formula & symmetry & case & method & remark & result & observed \\
\hline
indium(III) telluride & - & sheet, strained -1% along both in-plane axes & DFT (PBEsol) & - & WF 5.25 eV & - \\
Cs2ScAgCl6 & P4/mmm & P4/mmm order with 33% unlike pairs & DFT (PBEsol) & - & atomic volume 28.2 Å3/atom & - \\
AuCu$_3$Mg$_2$ & R-3m & - & DFT (PBE) & doubtful; without LO-TO splitting & ω$_{max}$(Γ) 286 cm^-1 & - \\
Al$_2$Mg$_3$N$_4$ & C2/c & +2% isotropic strain within the (100) plane & DFT (LDA) & - & calculated energy gap 2.59 eV & - \\
ordered SnGe$_{0.5}$Si$_{1.5}$N$_4$ & Pm & -3.6% strain applied along the [001] axis & DFT (PBE) & doubtful & hole effective mass (harmonic mean over directions) 1.670 m_e & - \\
α-gallium nitride & - & - & DFT (PBEsol) & - & bulk modulus K 189 GPa & bulk modulus 210 GPa (isotropic average of measured elastic constants) \\
wurtzite cadmium telluride & - & - & bond-order (force field) & - & isotropic shear modulus μ (Hill approximation) 15.79 GPa; modulus of elasticity (Hill average) 41.47 GPa; c$_{11}$ 59.37 GPa; c$_{12}$ 27.84 GPa; c$_{13}$ 23.80 GPa; c$_{33}$ 63.43 GPa & CdTe (F-43m): shear modulus 14.2 GPa; CdTe (cubic, F-43m): Young's modulus 36.52 GPa \\
orthorhombic calcium bromide & - & - & DFT (LDA) & - & electron effective mass 0.72 m_e & - \\
Nb$_3$ZrSi$_4$ & Pm & - & PET-MAD-S 1.6 (machine-learned potential) & - & isotropic shear modulus μ (Hill approximation) 107.9 GPa; modulus of elasticity (Hill average) 268.9 GPa; Poisson's ratio ν$_H$ in the Hill approximation 0.245; longitudinal sound speed in the polycrystalline material 7.100 km/s; shear sound speed (polycrystalline) 4.124 km/s; Debye temperature from elastic wave velocities 543.2 K & - \\
ordered WS$_{1.5}$Se$_{0.5}$ & P3m1 & - & DFT (LDA) & - & calculated lowest direct band-gap energy E$_{dir}$ 1.459 eV & - \\
Ca2SnPbO6 & Fm-3m & - & MACE-MPA-0+D3(BJ) (machine-learned potential) & - & atomic volume 14.2 Å3/atom & - \\
Ni$_3$Pt & Pm-3m & lattice parameters set to MnNi$_3$ values & DFT (PBEsol) & without LO-TO splitting & ω$_{max}$(Γ) 318 cm^-1 & - \\
Al$_5$Ta$_3$ & P4/mmm & - & DFT (r2SCAN) & - & atomic volume 16.1 Å3/atom & - \\
NiAs-type titanium monosulfide & - & (0001)-plane biaxial strain: +2.25%, cell clamped out of plane & DFT (LDA) & without LO-TO splitting & ω$_{max}$(Γ) 351 cm^-1 & - \\
strontium germanate & R32 & pressure: 15 GPa & MACE-MPA-0 (machine-learned potential) & - & lowest Γ-point phonon frequency excluding acoustic modes (imaginary reported as negative) -66.65 cm^-1 & - \\
ordered CuGa$_{0.5}$Al$_{0.5}$O$_2$ & C2/m & - & DFT (PBE) & doubtful & hole effective mass (harmonic mean over directions) 1.457 m_e & - \\